Computed values

Si2TeS3 (C2, No. 5); TASK; hole mass (harmonic mean over directions): 1.699 m_e
CuC2NH2Br (P-1, No. 2), biaxially strained by +1.2% in the (010) plane; r²SCAN+D3(BJ); calculated band gap: 1.04 eV
Pb5SnS5Se (P3m1), +3.6% biaxial strain in the (0001) plane; DFT-LDA; volume: 26.3 Å³ per atom
PdLaSi (P-6m2, No. 187); HSE (remark: without LO-TO splitting); top optical phonon: 299 cm⁻¹
V2MoRu (P4/mmm); r²SCAN (remark: without LO-TO splitting); top optical phonon: 302 cm⁻¹
CdLiAgSiS4 (I-4, No. 82); GGA-PBEsol; energy of formation: -0.74 eV per atom
Ti3NbW2Al2 (I4mm); RPA@r²SCAN; energy of formation: -0.23 eV per atom
Pt5Ta (C2/m, No. 12), biaxially strained by +3% in the (001) plane; HSE; density of states within about 0.2 eV of the Fermi level: 0.454 states/eV per atom; energy relative to the unstrained cell: 27.69 meV/atom; mean in-plane stress, positive in tension: 9.129 GPa
paramontroseite vanadium dioxide (Pnma, No. 62), biaxially strained by -1.2% in the (010) plane; SevenNet-0 (machine-learned potential) (remark: doubtful: it relaxed to a cell whose proportions differ from the given one's by over 8%; without LO-TO splitting); top optical phonon: 726 cm⁻¹ [experiment: unstrained VO2 (low-temperature phase, P21/c): highest zone-centre phonon 710 cm⁻¹ (infrared-active, E perpendicular to a_m, infrared spectroscopy)]
Sc2WN4 (Fddd); PET-MAD-S 1.6+D3(BJ) (machine-learned potential); lowest optical phonon at the zone centre (negative if imaginary): 95.18 cm⁻¹
Cu4PdSb (F-43m, No. 216), [001]–[110] shear strain: +1.12%; r²SCAN; mean distance to the nearest neighbour: 2.571 Å; shortest distance from Sb to its first shell of neighbours: 2.858 Å; longest distance from Sb to its first shell of neighbours: 3.016 Å
orthorhombic barium disilicide, biaxially strained by +1.6% in the (010) plane; HSE; calculated band gap: 1.44 eV [experiment: unstrained BaSi2 (Pnma): band gap 1.3 eV]
cubic titanium carbide, uniaxial strain ε = -1.5% along [001]; PET-MAD-S 1.6 (machine-learned potential); volume: 10.2 Å³ per atom [experiment: unstrained TiC (Fm-3m): volume 10.13 Å³/atom (diffraction)]
Al4AsS3 (I4/mmm, No. 139); TM; density of states within about 0.2 eV of the Fermi level: 0.329 states/eV per atom
TiHfO4 (I41/a); r²SCAN; volume: 10.6 Å³ per atom
Sn2TeSe6 (C2/m, No. 12); r²SCAN+rVV10; energy of formation: -0.29 eV per atom
Zn4S2SeTe (C2/m, No. 12); GGA-PBEsol; volume: 18.2 Å³ per atom
PbSn2Si (I-42d, No. 122), uniaxial strain ε = -1% along [110]; r²SCAN; lowest optical phonon at the zone centre (negative if imaginary): 34.26 cm⁻¹
InZnMg2 (Cmmm, No. 65); WC; calculated band gap: 0.00 eV
ZrMn2O6 (P-31m); r²SCAN (remark: not the ground state; doubtful); mean electron mass: 1.16 electron masses
GaNaSe2 (P-3m1, No. 164); r²SCAN; density: 4.841 g/cm³; mean distance to the nearest neighbour: 2.707 Å; lattice constant a: 3.786 Å; lattice constant c: 6.924 Å; mean distance from the Ga site to its 6 nearest neighbours: 2.616 Å
CuAl2-type CuIn2 (I4/mcm, No. 140), [001]–[100] shear strain: +4.5%; r²SCAN; lowest optical phonon at the zone centre (negative if imaginary): 68.02 cm⁻¹
Ta2MoN3 (R32); DFT-LDA; energy of formation: -1.54 eV per atom
InVAsF6 (P3, No. 143); DFT-LDA (remark: doubtful); mean electron mass: 1.37 electron masses